DFT results

Task: estimate the r2SCAN result for intermetallic Zr2MoAu (#225).
Answer: unit cell dimension a 6.731 angstrom, density ρ 10.35 g cm⁻³, mean NN distance 2.915 angstrom, smallest first-neighbour distance of gold 2.915 angstrom and first-shell Au bond distance (max.) 2.915 angstrom

Q: What does rVV10 give for Sb4Se4I3Cl (#8)?
A: The computed energy gap is 0.44 eV.

Q: What does PBEsol give for Rb2KTcO4 (I-4)?
A: The computed energy gap is 0.78 eV.

Q: What does SCAN give for silver boride (Ag2B) (#194)?
A: The ΔH_f is 0.76 eV/atom.

Task: estimate the HSE06 result for RbCdInCl6 (P312).
Answer: computed smallest direct gap 5.054 eV

Q: What does BEEF-vdW give for GaAl3P3Sb (#38) (remark: without LO-TO splitting)?
A: The top zone-centre optical mode is 403 cm⁻¹.

Q: What does PBEsol give for MgPd2Sn (Fm-3m)?
A: The computed energy gap is 0.00 eV.

Task: estimate the r2SCAN result for tantalum zirconium nitride (Ta2ZrN3) (#190).
Answer: room-temperature resistivity 28.6 micro-ohm cm

Task: estimate the PBEsol result for silver indium aluminum fluoride (AgIn2AlF6) (#225).
Answer: atomic volume 15.0 Å³ per atom

Q: What does rVV10 give for HfSnS2Te2 (#156)?
A: The atomic volume is 28.1 Å³ per atom.

Task: estimate the PBEsol result for intermetallic NbCuZn (#187).
Answer: frequency of the lowest Γ-point optical mode (negative values denote imaginary frequencies) 89.02 cm⁻¹, phonon-induced electrical resistivity parallel to the basal plane at 300 K 67.40 micro-ohm cm, 300 K lattice-scattering resistivity along c 17.77 micro-ohm cm, electron-phonon coupling parameter 0.646 and electronic mean free path at T = 300 K 3.249 nm

Q: What does r2SCAN give for TeO2 (#5) (remark: doubtful: it relaxed to a cell whose proportions differ from the given one's by over 8%)?
A: The computed smallest direct gap is 3.457 eV.
Experimentally, TeO2 (alpha-TeO2 (paratellurite), P41212) has a smallest direct gap of 3.79 eV (powder, diffuse reflectance spectroscopy).

Q: What does AM05 give for intermetallic TiMnRu2 (#123)?
A: The total magnetic moment per atom is 0.79 μB/atom.

Task: estimate the HSE06 result for intermetallic HfPd6In (#123).
Answer: density of states within about 0.2 eV of the Fermi energy 0.150 states/eV per atom

Q: What does PBEsol give for tantalum niobium nitride (Ta2NbN3) (#190)?
A: The incompressibility is 319 GPa.

Task: estimate the LDA result for anti-NiAs-type RhB.
Answer: density of states within about 0.2 eV of the Fermi energy 0.131 states/eV per atom

Task: estimate the HSE06 result for BaCN2 (R-3m).
Answer: computed smallest direct gap 5.112 eV

Q: What does r2SCAN give for europium cobalt phosphide (EuCo2P2) (#139) (remark: doubtful: it relaxed to a cell whose proportions differ from the given one's by over 8%; without LO-TO splitting)?
A: The top zone-centre optical mode is 380 cm⁻¹.

Task: estimate the HSE06 result for barium calcium selenide (Ba4CaSe5) (#166).
Answer: computed smallest direct gap 3.046 eV

Task: estimate the PET-OMat-S (machine-learned potential) result for Cu3Au-type PtNi3 ((001)-plane biaxial strain: +1.5%, cell clamped out of plane).
Answer: E(ε) − E(0) 7.614 meV/atom and average in-plane stress (σ_xx + σ_yy)/2 (tensile > 0) 6.578 GPa

Task: estimate the SCAN result for WNbGe2Si2 (#8) (remark: doubtful: it includes the strain energy of another functional's geometry).
Answer: ΔH_f -0.24 eV/atom

Q: What does r2SCAN give for AlB2P2Sb (#156) (remark: without LO-TO splitting)?
A: The top zone-centre optical mode is 701 cm⁻¹.

Q: What does PET-OMat-S (machine-learned potential) give for YGe2TaO8 (#119)?
A: The frequency of the lowest Γ-point optical mode (negative values denote imaginary frequencies) is 99.08 cm⁻¹, the average κ_L at 300 K is 8.274 W m-1 K-1, the κ_ph(300 K) perpendicular to the c axis is 7.414 W m-1 K-1, the κ_ph ∥ c at 300 K is 9.993 W m-1 K-1 and the isotopically pure lattice thermal conductivity κ_pure at 300 K, averaged over x, y and z is 8.312 W m-1 K-1.

Task: estimate the DD-RSH-CAM result for Y2In2Se5S (Cm) (-1.5% uniaxial strain along [001]).
Answer: computed energy gap 1.50 eV

Task: estimate the vdW-DF3-opt1 result for yttrium niobium nitride (Y3NbN4) (#65).
Answer: ΔH_f -1.83 eV/atom

Task: estimate the r2SCAN result for PtNi5 (P-6m2) (-0.75% biaxial strain in the (0001) plane).
Answer: total magnetic moment per atom 0.68 μB/atom

Task: estimate the PET-MAD-S 1.6 (machine-learned potential) result for Y3Sc2Ga2N7 (R-3m).
Answer: G_VRH 81.55 GPa, Hill-averaged Young's modulus 212.3 GPa, C11 321.5 GPa, C12 130.0 GPa, C13 86.20 GPa and C33 357.7 GPa

Q: What does r2SCAN give for strontium mercury oxide (SrHg2O3) (#71)?
A: The ΔH_f is -1.14 eV/atom.

Q: What does PBEsol give for CdAlPS (#160)?
A: The C13 is 47.41 GPa, the C33 is 140.1 GPa, the C44 is 26.48 GPa, the Hill-averaged Poisson ratio is 0.317, the polycrystalline longitudinal sound velocity is 5.514 km/s and the polycrystalline transverse sound velocity is 2.856 km/s.

Q: What does N12 give for barium strontium silver phosphide (BaSrAg2P2) (#164) (biaxial ε_∥ = -3.6%, (0001) plane) (remark: without LO-TO splitting)?
A: The top zone-centre optical mode is 295 cm⁻¹.

Task: estimate the rigid-ion Morse (force field) result for BaSrSi8O18 (P312).
Answer: G_VRH 37.24 GPa, Hill-averaged Young's modulus 101.5 GPa, ω_max(Γ) of the simulation cell 1051 cm⁻¹, mixing energy relative to BaSi4O9 and SrSi4O9 in the P-6c2 structure 0.715 meV/atom, Hill-averaged Poisson ratio 0.362 and polycrystalline longitudinal sound velocity 7.108 km/s

Task: estimate the PBEsol result for tantalum niobium vanadium nitride (TaNbVN3) (#174) (remark: without LO-TO splitting).
Answer: top zone-centre optical mode 708 cm⁻¹